Calculated properties

Calculations on disilicon dinitride oxide (space group Cmc2₁) (+2% biaxial strain in the (100) plane) with DFT-r2SCAN yield a hole conductivity effective mass (directional harmonic mean) of 2.345 m_e.
Calculations on BiZn (space group Pbca) (+4.5% biaxial strain in the (001) plane) with DFT-PBEsol yield a density of states within about 0.4 eV of the Fermi energy of 0.199 states/eV per atom and a mean in-plane stress (negative in compression) of 2.804 GPa.
With DFT-PBE, we obtain for HfTi2VO8 (space group P2) a maximum local spin moment of 0.884 μ_B.
Calculations on SnOS (space group P2₁3) (+3% uniaxial strain along [110]) with DFT-PBE yield a mass per unit volume of 5.616 g/cm^3, an average nearest-neighbor distance of 2.295 Å, a minimum first-shell distance around S of 2.611 Å, a first-shell S bond distance (max.) of 3.363 Å and an average lateral strain of -1.106 %. When unstrained SnOS (phase not stated) is measured, the density is 5.31 g/cm³ (experimental, not X-ray).
With DFT-r2SCAN, we obtain for AlBiLa₂O₆ (space group C2/m) a calculated electronic band gap of 2.76 eV.
Calculations on lead metastannate (space group I4/m) (-2% biaxial strain in the (001) plane) with DFT-PBE yield a calculated electronic band gap of 1.46 eV. Experiment gives unstrained PbSnO3 (Fd-3m) a band gap of 2.8 eV (powder, UV-vis diffuse reflectance).
With DFT-PBEsol, we obtain for AgYNa₂Br₆ (space group Fm3̄m) an atomic volume of 32.9 Å3/atom.
With DFT-PBEsol, we obtain for zinc blende cadmium sulphide (-2% biaxial strain in the (001) plane) a mass per unit volume of 4.933 g/cm^3, an average nearest-neighbor distance of 2.510 Å, a minimum first-shell distance around S of 2.510 Å, a first-shell S bond distance (max.) of 2.510 Å and a (001) out-of-plane strain of 2.898 %. When unstrained CdS (cubic, F-43m) is measured, the density is 4.82 g/cm³.
With DFT-PBEsol, we obtain for NbTiSi₄ (space group Amm2) (+1.5% uniaxial strain along [001]) a density of states within about 0.2 eV of the Fermi energy of 0.425 states/eV per atom, an elastic strain energy of 1.782 meV per atom and a longitudinal stress in uniaxial tension (+) or compression (−) of 2.570 GPa.
With GW (G0W0 from PBE), we obtain for boron nitride (space group P6̄m2) (+0.5% uniaxial strain along [11-20]) a calculated electronic band gap of 5.78 eV. Measurements on unstrained BN (P-6m2) find an optical gap of 6.04 eV (deep-UV cryogenic micro-photoluminescence of the exciton).
Calculations on PbPtMg₂ (space group P6₃/mmc) with PET-OMat-S (machine-learned potential) yield a lowest optical-branch frequency at the BZ center (negative for an imaginary mode) of 27.89 cm-1.
Calculations on Mg₂Pt (space group Fm3̄m) with DFT-PBEsol (remark: doubtful) yield an average vF of 9.758 10⁵ m/s.